Simulation summary

| formula | symmetry | case | measured | theory | remark | work function [eV] |
|---|---|---|---|---|---|---|
| orthorhombic LaMnSi2 (001) | Cmcm, no. 63 | 6.0 Å slab | - | r2SCAN+rVV10 | - | 3.56 |
| hexagonal Ta2NbP3 (10-10) | P-62m, no. 189 | 4.9 Å slab | - | PBEsol | - | 4.44 |
| Al2Cu | - | thin (110)-oriented layer, approximately 8 Å thick | - | PBE | - | 4.62 |
| trigonal Al2Ni (11-20) | P-3m1, no. 164 | 7.0 Å slab | - | PBE | - | 4.15 |
| hexagonal TaSe2 | P63/mmc, no. 194 | ultrathin sheet, 1 layer thick | TaSe2 (P63/mmc): work function 5.5 eV (film, 4 layers, in-situ ultraviolet photoemission) | LDA | - | 5.63 |
| L12 TaCo3 | Pm-3m | (111) surface, 4.1 Å film | - | LDA | - | 5.06 |
| monoclinic Pt3Pd2 (100) | C2/m, no. 12 | 8.0 Å slab | - | PBEsol | - | 5.30 |
| Fe4Co | - | thin (100)-oriented layer, film thickness ~11 Å, {211}-oriented with respect to the parent cubic axes, Ru in place of the outermost Fe | - | PBE | - | 4.70 |
| HfTiN2 | P4/mmm | (110) surface, 6.6 Å film | - | PBEsol | - | 2.50 |
| orthorhombic TaW2 (010) | Fmmm, no. 69 | 4.6 Å slab | - | PBE | - | 4.64 |
| TaW6 | Fmmm | (010) surface, 9.0 Å film | - | PBEsol | - | 4.89 |
| Y2C electride (11-20) | R-3m, no. 166 | 5.4 Å slab | Y2C (R-3m): work function 2.9 eV (polycrystal, photoelectron spectroscopy) | LDA | - | 3.14 |
| TiSi | - | thin (010)-oriented layer, roughly 8 Å in thickness, outermost Ti sites occupied by Ta | - | PBEsol | - | 4.04 |
| monoclinic WVS4 | C2/m, no. 12 | ultrathin sheet, 1 layer thick | - | optB88-vdW | - | 5.95 |
| CdO | Fm-3m | (001) surface, 11.9 Å film | - | PBE+D3 | doubtful | 4.94 |
| tetragonal TiNbO4 (100) | I-4m2, no. 119 | 7.8 Å slab | - | PBEsol | - | 3.86 |
| CaF2-type CoSi2 (111) | - | 9.3 Å slab | CoSi2 (Fm-3m): work function 4.62 eV (polycrystal) | PBE | - | 5.16 |
| tetragonal ScVMnCo (110) | P4mm, no. 99 | 8.3 Å slab | - | PBE | doubtful | 3.99 |
| B2 ScAg (110) | - | 12.0 Å slab | - | r2SCAN+rVV10 | - | 3.78 |
| monoclinic Sn2TeS2Se | Cm, no. 8 | ultrathin sheet, 1 layer thick | - | vdW-DF-cx | doubtful | 5.40 |
| monoclinic HfNbS4 | P2/m, no. 10 | ultrathin sheet, 2 ML | - | optB88-vdW | - | 5.61 |
| Pd | Fm-3m | (001) surface, 17.7 Å film | Pd (Fm-3m): work function 5 eV (polycrystal, outgassed and annealed at high temperature in high vacuum) | PBE | - | 5.09 |
| cubic Fe3Sn (110) | Fm-3m, no. 225 | 8.4 Å slab | - | r2SCAN | - | 4.59 |
| monoclinic TiNbGe2Si2 (100) | C2, no. 5 | 8.6 Å slab | - | PBE | - | 4.21 |
| W | Im-3m | (110) surface, 8.9 Å film | work function 5 eV (single crystal, (110) face, thermionic emission) | r2SCAN | - | 4.88 |
| rhombohedral CuZn (10-10) | R-3m, no. 166 | 3.8 Å slab | - | PBEsol | - | 4.35 |
| orthorhombic CaSb2 (100) | Cmcm, no. 63 | 6.8 Å slab | - | PBEsol | - | 3.74 |
| Co2HfSi2 | I4/mmm | (100) surface, 3.7 Å film | - | PBE | - | 4.66 |
| trigonal HfSeTe | P3m1, no. 156 | ultrathin sheet, 2 ML | - | LDA | doubtful | 5.05 |
| BaPbSO6 | F-43m | (110) surface, 8.8 Å film | - | optB86b-vdW | doubtful: the cell's symmetry or starting geometry may have kept it from a lower structure | 5.83 |
| tetragonal VWGe2Si2 (110) | P4/mmm, no. 123 | 4.6 Å slab | - | r2SCAN | - | 4.52 |
| trigonal FeCoNi (11-20) | P3m1, no. 156 | 3.7 Å slab | - | r2SCAN | - | 4.07 |